| Crystal | Space group | System | Method | Remark | Result | measured |
|---|---|---|---|---|---|---|
| GeSi4C | P3m1 | neutral C self-interstitial, 24-atom cell, from the pure elements | PBE | doubtful: it includes the strain energy of another functional's geometry | E_form 2.70 eV | - |
| Mn3Zn2Al | P4/mmm | - | PBE | - | lowest zone-center optical phonon frequency (negative if imaginary) 110.1 cm⁻¹ | - |
| AuBe | P213 | - | LDA | doubtful: it includes the strain energy of another functional's geometry | ΔEf -0.21 eV per atom | - |
| ordered Mg0.25Zn0.75S | Pmm2 | P incorporated on the S sublattice (next to 2 Mg and 2 Zn), under +3% of biaxial strain in the (001) plane, 25% P | HSE06 | - | calculated energy gap between occupied and unoccupied states 0.000 eV | - |
| Sn2CGe | R3m | (11-20) surface, 3.9 Å film | LDA | - | surface energy 0.64 J/m² | - |
| Co2Ni3 | Immm | (001) surface, 6.1 Å film | PBEsol | - | D(E) averaged from about 0.2 eV below to about 0.2 eV above EF 1.083 states/eV per atom; spin polarization near the Fermi level -72.40 %; largest local magnetic moment (spin contribution) 1.887 μB | - |
| SnPt2Se6 | P-3m1 | neutral Sn monovacancy, 36-atom cell, from the pure elements | rev-vdW-DF2 | - | E_form 3.20 eV | - |
| ordered SnS0.5Se0.5 | Pmn21 | Al incorporated on the Sn sublattice (next to 3 Se), 25% Al | rVV10 | - | cell length a 3.893 Å; b lattice parameter 10.72 Å; c-axis length 5.137 Å; mean distance between the dopant and its 3 nearest neighbours 2.427 Å; ΔV_atom/V_atom -2.478 % | - |
| monoclinic HfO2 | P21/c | - | PBEsol | - | mean atomic volume 11.4 Å3/atom | volume = 11.53 Å³/atom (diffraction) |
| TaSiC2 | - | thin film exposing the (11-20) face, about 10 Å thick (on the ordered crystal's own axes), with Zr for the outermost Ta | PBEsol | - | avg. NN distance rNN 1.918 Å; vertical height h between the lowest and highest atoms 8.402 Å; dNN between a substituted site and the rest of the film 2.087 Å | - |
| PdGa5 | I4/mcm | - | PBE | doubtful | D(E) averaged from about 0.4 eV below to about 0.4 eV above EF 0.242 states/eV per atom | - |
| MnP-type IrSi | Pnma | (100) surface, 8.4 Å film | r2SCAN+SOC | - | E_vac − EF 5.10 eV | IrSi (Pnma): work function = 5.08 eV (photoemission in UHV) |
| ordered MoS0.25Se1.75 | Cm | nanosheet, 1 layer | HSE06@PBE | - | calculated electronic band gap 1.93 eV | - |
| ordered GaAs0.5Sb0.5 | P3m1 | - | PBE | - | mean atomic volume 26.8 Å3/atom | - |
| Y3Pt4 | R-3 | In incorporated on the Pt sublattice (site 1 of 3), 1 in 16 | PET-MAD-S 1.6 (machine-learned potential) | - | substitutional energy 2.10 eV | - |
| ordered Cd0.5Zn0.5Te | P1 | Sb incorporated on the Zn sublattice (site 2 of 2), 1 in 8 | r2SCAN+rVV10 | - | total magnetization of the cell 1 μB; largest local magnetic moment (spin contribution) 0.324 μB | - |
| NiAg2Cu3 (100) | C2/m | 4.0 Å film | PBEsol | - | D(E) averaged from about 0.2 eV below to about 0.2 eV above EF 0.490 states/eV per atom | - |
| chalcopyrite MgSiN2 (110) | I-42d | 4.9 Å film | PBE+D3(BJ) | - | VBM depth below vacuum 5.08 eV | - |
| rock-salt LiCl | - | - | HSE06@PBE | - | calculated minimum direct band gap 7.764 eV | band gap = 9.4 eV (NaCl structure) |
| ordered Pd3Zn0.5Hg0.5 | P-6m2 | - | LDA | doubtful | D(E) averaged from about 0.4 eV below to about 0.4 eV above EF 0.804 states/eV per atom | - |
| TaTiO4 (010) | Cmmm | 10.2 Å film | LDA | - | E_vac − EF 4.60 eV | - |
| Si2GeN4 | P21/m | (010) surface, 4.4 Å film | PBEsol | - | E_vac − E_CBM 5.24 eV | - |
| ZrCl3 | P63/mcm | W substituting for Zr, 1 in 6 | LDA | - | D(E) averaged from about 0.4 eV below to about 0.4 eV above EF 0.409 states/eV per atom | - |
| Hf2TiN3 | I4/mmm | - | PBE | - | D(E) averaged from about 0.4 eV below to about 0.4 eV above EF 0.356 states/eV per atom | - |
| CdSe | Fm-3m | - | PBE | - | aggregate compressional wave velocity VP 3.820 km s⁻¹; polycrystalline transverse sound velocity 2.031 km s⁻¹; Debye characteristic temperature from elastic data 235.3 K | CdSe (P63mc): longitudinal speed of sound = 3.57 km/s (single crystal, low temperature, resonant Brillouin scattering), transverse speed of sound = 1.54 km/s (single crystal, 300 K, piezoelectrically active shear mode), Debye temperature = 181 K |
| ordered SnS1.5Te0.5 | P3m1 | neutral Te-on-Sn antisite defect (next to 3 S and 3 Te), 24-atom cell | r2SCAN+D3(BJ) | - | average outward movement of the atoms coordinating the defect site 0.075 Å; largest displacement magnitude among host-lattice atoms 0.080 Å | - |
| beta-Ga2O3 | C2/m | (100) surface, 12.1 Å film | WC | doubtful: it includes the strain energy of another functional's geometry | surface energy 0.65 J/m² | - |
| ordered AlAs0.5Sb0.5 (11-20) | R3m | 4.2 Å film | PBE | - | VBM depth below vacuum 5.37 eV | - |
| Pd3P2S8 | P-3m1 | - | PBE+D3(BJ) | - | calculated electronic band gap 1.41 eV | band gap = 2.12 eV |
| t-Se | - | substitutional Sb, under +1.6% of biaxial strain in the (0001) plane, 3.7% Sb | HSEsol | - | total magnetization of the cell 1 μB; largest local magnetic moment (spin contribution) 0.035 μB | - |
| HfTiO4 | Pmn21 | Cl substituting for O (site 1 of 4), 1 in 16 | PBE | - | total magnetization of the cell 1 μB; largest local magnetic moment (spin contribution) 0.258 μB | - |
| RbCd4As3 (11-20) | R-3m | 6.7 Å film | PBE | - | E_vac − EF 4.01 eV | - |